Calculated properties

Fm-3m Pd(100) on P-6m2 GaSe(0001) by r2SCAN+rVV10 => shortest distance across 2.44 Å, interface dipole 0.651 eV
tetragonal TiAl₃(101) on a rhombohedral B(112̄0) substrate by r2SCAN+rVV10 (remark: this method failed a lab check: work of separation) => work of separation 3.44 J/m²
orthorhombic ZrGe₂(010) on a fcc Au(110) substrate, lattice match 3 by r2SCAN+rVV10 => shortest distance across 2.64 Å
InₓAl₁₋ₓN (x = 0.125)/AlₓGa₁₋ₓN (x = 0.875) on a (0001) In₀.₁₂₅Al₀.₈₇₅N substrate by HSE06+SOC (remark: this method failed a lab check: barrier for holes) => hole barrier from the first layer into the second 0.0387 eV
antifluorite Na₂O(110) on an orthorhombic SrBi₂Ta₂O₉(100) substrate by r2SCAN+rVV10 => shortest distance across 2.18 Å
Cu₃Tc deposited on a-ZrO₂ by r2SCAN with HSE06 band edges (remark: a learned potential made the glass; doubtful) => hole barrier 3.81 eV
P-3m1 Mg3Sb2(0001) on Pa-3 RuS2(100) by r2SCAN+rVV10 with HSE06 band edges => valence offset (film less substrate) 1.26 eV, conduction offset (film less substrate) 0.0305 eV
Im-3m Na(111) on P6/mmm ThIr5(10-10) by r2SCAN+rVV10 => work of separation 1.87 J/m², shortest distance across 2.82 Å, contact potential -2.98 eV
MgSe0.3125Te0.6875/MgSe on GaSb(001) by HSE06+SOC => electron barrier from the first layer into the second -0.319 eV, hole barrier from the first layer into the second 0.965 eV, calculated first layer's gap 2.72 eV, calculated second layer's gap 3.36 eV
I-42d CuGaS2(110) on P21/m PbTi3O7(100) by r2SCAN+rVV10 => work of separation 0.867 J/m², shortest distance across 1.83 Å, interface dipole 1.22 eV
ordered In₀.₂Ga₀.₈As₀.₈P₀.₂ [R3m, #160] by r2SCAN+rVV10 => density 5.21 g/cm³, energy above competing phases 20 meV/atom, cohesive energy 3.48 eV/atom
PbI2 on GeH by r2SCAN+rVV10 => binding energy 6.59 meV/Å², spacing 2.86 Å, interface dipole -0.0324 eV
ZnS₁₋ₓSeₓ (x = 0.8125)/ZnS₀.₆₈₇₅Se₀.₂₅Te₀.₀₆₂₅ on a (001) Zn₀.₂₅Mg₀.₇₅S substrate by HSE06+SOC => electron barrier from the first layer into the second 0.0742 eV, hole barrier from the first layer into the second 0.0438 eV, calculated first layer's gap 2.46 eV, calculated second layer's gap 2.58 eV
cubic ZrO₂(111) on a rhombohedral Ba₃As₂O₈(0001) substrate by r2SCAN+rVV10 => work of separation 0.733 J/m², shortest distance across 2.09 Å, interface dipole 2.48 eV
cubic HfN(100) on an enargite-type Cu₃PSe₄(010) substrate by r2SCAN+rVV10 => shortest distance across 2.60 Å, interface dipole -2.40 eV
W(110) on HfO2(100) (polar orthorhombic hafnia structure) by r2SCAN+rVV10 (remark: this method failed a lab check: a work of adhesion's change between two substrates) => work of separation 2.09 J/m², work of adhesion (at most twice the metal's surface energy) 2.09 J/m², contact angle 118 degrees
hexagonal FeSn(0001) on a rhombohedral Bi(0001) substrate by r2SCAN+rVV10 => work of separation 1.26 J/m², shortest distance across 2.84 Å, contact potential 0.685 eV
Fm-3m Al(111) on Pbam Ca2SnO4(010) by r2SCAN+rVV10 => shortest distance across 1.73 Å, interface dipole -0.522 eV
smithsonite (ZnCO3) [R-3c] by r2SCAN+rVV10 => volume 9.2 Å³ per atom [lab value: volume 9.39 Å³/atom (diffraction)]
L10 MnPt(110) on a rhombohedral RbHoSe₂(0001) substrate by r2SCAN+rVV10 (remark: this method failed a lab check: work of separation) => work of separation 0.387 J/m²
orthorhombic Nb₂B₃(010)/hexagonal CdS(101̄0) interface by r2SCAN+rVV10 with HSE06 band edges (remark: this method failed a lab check: a barrier's change between two metals on one substrate) => electron barrier 0.0612 eV, hole barrier 2.13 eV
α-Li₃N(101̄0)/tetragonal CuAlS₂(110) stack by r2SCAN+rVV10 with HSE06 band edges => valence offset (film less substrate) 1.89 eV, conduction offset (film less substrate) 0.762 eV
rocksaline MgMoN₂(101̄2)/tetragonal Ga₂AsP(100) [zincblende (110)] stack by r2SCAN+rVV10 with HSE06 band edges => valence offset (film less substrate) 1.19 eV, conduction offset (film less substrate) 0.712 eV
In₀.₈₁₂₅Al₀.₁₈₇₅As₀.₆₂₅Sb₀.₃₇₅/AlₓGa₁₋ₓSb (x = 0.625) on a (001) AlSb substrate by HSE06+SOC => electron barrier from the first layer into the second 0.997 eV, hole barrier from the first layer into the second -0.101 eV, calculated first layer's gap 0.390 eV, calculated second layer's gap 1.29 eV
Pmn21 Cu2ZnSiS4(010) on P63mc ZnS(10-10) [4H polytype] by r2SCAN+rVV10 => work of separation 0.574 J/m², shortest distance across 2.29 Å, interface dipole -0.345 eV
tetragonal MgF₂(100) on an orthorhombic LaGaO₃(100) substrate by r2SCAN+rVV10 => work of separation 1.65 J/m², shortest distance across 1.95 Å, interface dipole 1.34 eV
hexagonal VB₂(101̄2) on a cubic TiN(100) substrate by r2SCAN+rVV10 => work of separation 3.49 J/m², shortest distance across 1.97 Å, contact potential 1.05 eV
TiO₂(112) (I4₁/amd) on a spinel MgIn₂S₄(100) substrate by r2SCAN+rVV10 => work of separation 0.875 J/m², shortest distance across 1.97 Å, interface dipole 0.00478 eV
AuCu3-type TmIn₃(111) on a rhombohedral NiBr₂(0001) substrate by r2SCAN+rVV10 (remark: this method failed a lab check: work of separation) => work of separation 0.496 J/m²
2D heterostructure MgI₂/WSSe by r2SCAN+rVV10 with HSE06 band edges (remark: this method failed a lab check: barrier for holes) => hole barrier from the lower sheet into the upper 1.55 eV
Y₅ZrN₆ [C2/m, #12] by r²SCAN => bulk modulus 185 GPa
orthorhombic GeS(001) on a tetragonal Ba₄Sb₂O(001) substrate by r2SCAN+rVV10 => work of separation 0.777 J/m², shortest distance across 2.64 Å, interface dipole 0.254 eV